Calculated properties

Crystal	Symmetry	Case	Theory	Remark	Result	experimental value
AuInSn$_2$	P-3m1	-	PBE	-	electronic DOS in a window of about ±0.2 eV centered on the Fermi energy 0.372 states/eV per atom; average v$_F$ 9.313 10⁵ m/s; G$_{VRH}$ 11.85 GPa; aggregate Young's modulus Y (VRH) 32.25 GPa; C11 64.93 GPa; C12 35.67 GPa	-
Au2InAl3	Fmm2	-	optB88-vdW	-	electronic DOS in a window of about ±0.2 eV centered on the Fermi energy 0.354 states/eV per atom	-
MnFe$_6$Pt$_2$Co	P4mm	-	PBEsol	-	electronic DOS in a window of about ±0.2 eV centered on the Fermi energy 0.958 states/eV per atom; spin polarisation near the Fermi level -12.27 %; maximum local spin moment 2.906 μ_B	-
La2RuAlO6	P4/mmm	-	WC	-	electronic DOS in a window of about ±0.2 eV centered on the Fermi energy 0.312 states/eV per atom; spin polarisation near the Fermi level -21.80 %; maximum local spin moment 0.363 μ_B	-
CrPC	R-3m	under 3 GPa pressure	rev-vdW-DF2	-	electronic DOS in a window of about ±0.2 eV centered on the Fermi energy 0.671 states/eV per atom	-
hcp Y	-	under 3 GPa pressure	PBEsol	-	electronic DOS in a window of about ±0.2 eV centered on the Fermi energy 1.884 states/eV per atom	-
Ni	Im-3m	-	LDA	-	electronic DOS in a window of about ±0.2 eV centered on the Fermi energy 1.876 states/eV per atom; average v$_F$ 2.409 10⁵ m/s; spin polarisation near the Fermi level -64.51 %; maximum local spin moment 0.571 μ_B	Ni (Fm-3m): ordered moment = 0.62 μB (for Ni, neutron scattering)
NbTiS$_4$	P-3m1	fixed NbSnS$_4$ cell	r²SCAN+rVV10	-	electronic DOS in a window of about ±0.2 eV centered on the Fermi energy 0.482 states/eV per atom	-
NiCu$_3$	C2/m	+2.25% equibiaxial strain in (001)	PBE	-	electronic DOS in a window of about ±0.2 eV centered on the Fermi energy 0.524 states/eV per atom	-
ordered Hf$_{0.25}$Zr$_{0.75}$Si	Pm	strained +3.6% in shear between [100] and [010]	optB88-vdW	-	electronic DOS in a window of about ±0.2 eV centered on the Fermi energy 0.256 states/eV per atom	-
LaTiO2S	P4/mmm	-	LDA	-	electronic DOS in a window of about ±0.2 eV centered on the Fermi energy 0.400 states/eV per atom	-
BaPd$_2$Bi$_2$	P4/mmm	-	AM05	-	electronic DOS in a window of about ±0.2 eV centered on the Fermi energy 0.519 states/eV per atom	-
CaF2-type NiSi$_2$	-	[001] axis strained uniaxially by -2%	PBEsol	-	electronic DOS in a window of about ±0.2 eV centered on the Fermi energy 0.295 states/eV per atom; average v$_F$ 6.505 10⁵ m/s; strain energy 1.283 meV per atom; longitudinal stress in uniaxial tension (+) or compression (−) -1.859 GPa	-
WMoGe2Si2	P4/mmm	-	LDA	-	electronic DOS in a window of about ±0.2 eV centered on the Fermi energy 0.155 states/eV per atom	-
Ru$_2$IrNi	P2/m	under 10 GPa pressure	PBE	-	electronic DOS in a window of about ±0.2 eV centered on the Fermi energy 1.229 states/eV per atom; average v$_F$ 3.867 10⁵ m/s	-
Ru$_2$CuNi	Pmmm	(001) plane strained biaxially by +3%, remaining dimensions unchanged	LDA (VWN)	-	electronic DOS in a window of about ±0.2 eV centered on the Fermi energy 1.255 states/eV per atom; average v$_F$ 3.160 10⁵ m/s	-
GeGaInSe4	I-4m2	-	PBE	-	electronic DOS in a window of about ±0.2 eV centered on the Fermi energy 0.279 states/eV per atom	-
Ti$_2$NbVSi$_4$	Pmmm	+3% equibiaxial strain in (001)	r²SCAN	-	electronic DOS in a window of about ±0.2 eV centered on the Fermi energy 0.540 states/eV per atom	-
GaAlNAs	Pmc21	-	PBEsol	-	electronic DOS in a window of about ±0.2 eV centered on the Fermi energy 0.020 states/eV per atom	-
WHfCN	P4/mmm	-	PBEsol	-	electronic DOS in a window of about ±0.2 eV centered on the Fermi energy 0.492 states/eV per atom; average v$_F$ 6.471 10⁵ m/s	-
ZrMoS4	P-6m2	-	PBE+D3(BJ)	doubtful	electronic DOS in a window of about ±0.2 eV centered on the Fermi energy 0.175 states/eV per atom	-
beta-V2N	P-31m	-	PW91	-	electronic DOS in a window of about ±0.2 eV centered on the Fermi energy 0.541 states/eV per atom	-
PtRu3GeSi3	Pm	-	PBEsol	-	electronic DOS in a window of about ±0.2 eV centered on the Fermi energy 0.470 states/eV per atom	-
ScAg3C	Pm-3m	-	PBEsol	-	electronic DOS in a window of about ±0.2 eV centered on the Fermi energy 0.830 states/eV per atom	-
RuOS	Cmmm	-	PBE	-	electronic DOS in a window of about ±0.2 eV centered on the Fermi energy 0.666 states/eV per atom	-
ψ-Au$_3$In$_2$	-	-	PBEsol	-	electronic DOS in a window of about ±0.2 eV centered on the Fermi energy 0.271 states/eV per atom	-
Cr$_3$MnSi$_4$	R3	-	PBE	-	electronic DOS in a window of about ±0.2 eV centered on the Fermi energy 0.814 states/eV per atom; spin polarisation near the Fermi level 6.54 %; maximum local spin moment 1.402 μ_B	-
MgW	Cmmm	-3% equibiaxial strain in (010)	r²SCAN	-	electronic DOS in a window of about ±0.2 eV centered on the Fermi energy 0.524 states/eV per atom	-
SnWSe$_4$	P2/m	under 4 GPa pressure	LDA	-	electronic DOS in a window of about ±0.2 eV centered on the Fermi energy 0.412 states/eV per atom	-
CuNi3	I4/mmm	at 6 GPa	BLYP	-	electronic DOS in a window of about ±0.2 eV centered on the Fermi energy 1.149 states/eV per atom; average v$_F$ 2.256 10⁵ m/s; spin polarisation near the Fermi level -66.17 %; maximum local spin moment 0.501 μ_B	-
AgCuAl$_2$	P-6m2	-	LDA	-	electronic DOS in a window of about ±0.2 eV centered on the Fermi energy 0.227 states/eV per atom; average v$_F$ 9.094 10⁵ m/s	-
Ge2HfNbO6	I4mm	at 6 GPa	PBEsol	-	electronic DOS in a window of about ±0.2 eV centered on the Fermi energy 0.254 states/eV per atom	-